Benchmark for Ba2UCuO6 (I4/mmm)

### Lattice constant a
| source | value | notes |
|---|---|---|
| GGA-PBEsol | 5.726 Å | calculated |
| experiment | 5.785 Å | - |

### Lattice constant c
| source | value | notes |
|---|---|---|
| GGA-PBEsol | 8.869 Å | calculated |
| experiment | 8.842 Å | - |